Calculated properties

Formula; Symmetry; Case; measured; Method; Result
Al4Li3SiSr2; P-4m2; -; -; MACE-MPA-0 (machine-learned potential); "isotropic shear modulus μ (Hill approximation) 20.12 GPa; Hill Young's modulus EH 51.35 GPa; elastic modulus C11 61.60 GPa; elastic modulus C12 29.48 GPa; elastic modulus C13 27.60 GPa; elastic modulus C33 52.73 GPa"
Au4Cr; C2/m; -; -; LDA; total magnetic moment per atom 0.00 μB per atom
S2SeZn3; Cc; -; -; PBEsol; average volume per atom 20.2 Å³/atom
Cd2S3SeZn2; Cmm2; uniaxially strained by +2.4% along [010]; -; r2SCAN; average volume per atom 23.3 Å³/atom
Na2AsPS4; P1; -; -; r2SCAN; "reciprocal of the direction-averaged inverse hole effective mass 1.313 m_0; highest Γ-point phonon frequency of the simulation cell 511.1 1/cm; energy of mixing ΔE_mix (reference states: NaAsS2 and NaPS2, both in space group Cc) -0.772 meV atom⁻¹"
B2 CuPd; -; -; formation enthalpy -25.3 kJ/mol; r2SCAN; formation enthalpy -0.13 eV/atom
thortveitite-type O7Sc2Si2; -; (001) in-plane biaxial strain of +2.4%; -; r2SCAN; static dielectric constant ε0 10.5
α-ZrSi; Pnma; -; volume 17.41 Å³/atom (diffraction); HSE03; average volume per atom 17.5 Å³/atom
InLiSeTe; R3m; -; -; SG4; calculated smallest direct gap 1.028 eV
Sc2GaAlN4; P4/mmm; -; -; PBEsol; calculated Eg 0.39 eV
S2Sc2Se; Immm; -; -; PET-OMat-S+D3(BJ) (machine-learned potential); K0 56 GPa
In2MnSc3; P4/mmm; -; -; HISS; calculated Eg 0.00 eV